## Cs2KRbAu4Se4 [Imm2]
MACE-MPA-0 (machine-learned potential) results
remark: doubtful: it relaxed to a cell whose proportions differ from the given one's by over 8%
volume: 37.9 Å³/atom

## Ge2InKO6 [C2/c]
HSE results
volume: 13.5 Å³/atom

## C2Y3 [P-3m1]
r²SCAN results
volume: 21.3 Å³/atom

## In2O6TiZn [R3], under uniaxial strain of -4.5% in the [0001] direction
GGA-PBEsol results
volume: 11.2 Å³/atom

## InNbPb [Cmcm]
PET-OMAD-S (machine-learned potential) results
volume: 21.6 Å³/atom

## KSbO2 [C2/c]
GGA-PBEsol results
volume: 18.4 Å³/atom

## fct FePt
PET-OMat-S (machine-learned potential) results
volume: 14.0 Å³/atom
experiment: volume = 13.70 Å³/atom (diffraction)

## GeHg2P4Si [I-4]
OFR2 results
volume: 21.6 Å³/atom